Simulation summary

Ta₂RuFe₃ (P6₃/mmc, #194); DFT-r2SCAN; lattice constant a 4.868 Å; lattice constant c 8.164 Å
InGaPSb (Pmm2, #25); DFT-HSE06; calculated band gap 0.63 eV
YbNi₅ (P6/mmm, #191), platinum-on-nickel substitution (8-fold site), on 1 of 30 sublattice sites; DFT-r2SCAN (remark: doubtful: it includes the strain energy of another functional's geometry); substitution energy -0.96 eV
MgCdZn₂O₄ (R3m, #160), neutral vacant cadmium site, cell size N_atoms = 32; HSEsol; calculated gap between filled and empty levels 0.995 eV; net spin moment of the cell 2 μB; largest spin moment on one atom 0.566 μB
Cd7ZnSeTe7 (Cm); mBEEF; calculated widest gap near the Fermi level 0.906 eV; calculated gap between filled and empty levels 0.906 eV
Cd4ZnTe5 (I-4), (100) surface, 20.2 Å film; DFT-r2SCAN; ionization energy 5.38 eV
Mg₂Pd₃Sb, (11-20)-oriented film, ~9 Å thick, indexed on the ordered crystal's axes; DFT-HSE06; density of states within about 0.2 eV of the Fermi level 0.281 states/eV per atom
CsCdAs₃O₆ (R3, #146), fluorine-on-oxygen substitution (next to 1 As), F doping level: 16.7%; DFT-PBEsol (remark: doubtful); mean distance from the doped site to its nearest neighbour 1.985 Å; change in volume per atom 9.557 %
MgRhNiIn (F-43m, #216), neutral vacant magnesium site, 32-atom supercell, referenced to the pure elements; DFT-HSE06 (remark: doubtful: it includes the strain energy of another functional's geometry); defect formation energy 2.45 eV
Na2MnSnSe4 (I-4); SOGGA (remark: doubtful: it relaxed to a cell whose proportions differ from the given one's by over 8%); largest spin moment on one atom 4.104 μB
BaSr₂Pd₂(1 0 0) surface (Cmc2₁, #36), 4.5 Å thick layer; DFT (LDA); density of states within about 0.2 eV of the Fermi level 0.577 states/eV per atom
ScBi₂SeS₃Cl (Cm, #8); DFT-PBEsol; mean distance from S to its 3 nearest neighbours 2.629 Å; mean distance from Se to its 3 nearest neighbours 2.739 Å
LaCrOSe₂ (C2/m, #12); DFT-r2SCAN; density of states within about 0.4 eV of the Fermi level 0.071 states/eV per atom; spin polarisation near the Fermi level 63.07 %; largest spin moment on one atom 3.082 μB
strontium titanium trioxide (R-3, #148); rigid-ion Morse (force field); volume 13.7 Å³/atom; vs measured: SrTiO3 (Pm-3m): volume 11.91 Å³/atom (diffraction)
iridium diboride(0 0 1) surface (Pmmn, #59), 8.0 Å thick layer; DFT-HSE06; calculated band gap 0.00 eV
Sc₄InS₂ (Cmcm, #63), neutral vacant sulfur site, cell size N_atoms = 28; DFT-HSE06; density of states within about 0.4 eV of the Fermi level 0.505 states/eV per atom
Cu2CdSiS2Te2 (C2), As substituting for Te, 1 in 8; DFT-HSE06; calculated widest gap near the Fermi level 1.529 eV; calculated gap between filled and empty levels 0.000 eV
MgCdZnO₃ (P-4m2, #115), neutral antisite zinc on the magnesium sublattice, 48-atom supercell, referenced to the pure elements; r²SCAN+D3(BJ); defect formation energy 2.51 eV
TiRu2NiAl2 (P4mm), Mo substituting for Ti, 1 in 4; r²SCAN+SOC; density of states within about 0.4 eV of the Fermi level 0.516 states/eV per atom
SnGe₃ (Cm, #8), silicon-on-germanium substitution (site 4 of 12), on 1 of 36 sublattice sites; DFT-HSE06; density of states within about 0.4 eV of the Fermi level 0.035 states/eV per atom
RbMgAuTe₂ (C2/m, #12), neutral vacant rubidium site, 30-atom supercell, referenced to the pure elements; DFT-HSE06 (remark: doubtful: it includes the strain energy of another functional's geometry); defect formation energy 3.36 eV
Zr6C5O (C2/m), (010) surface, 9.9 Å film; DFT (LDA); density of states within about 0.2 eV of the Fermi level 0.444 states/eV per atom
TiVAl₂ (P4/mmm, #123), neutral vacant aluminum site, 36-atom supercell, referenced to the pure elements; DFT-r2SCAN; defect formation energy 3.14 eV
sodium trithiophosphate (Cmc2₁, #36), nitrogen-on-oxygen substitution, on 1 of 4 sublattice sites; DFT-r2SCAN; net spin moment of the cell 1 μB; largest spin moment on one atom 0.486 μB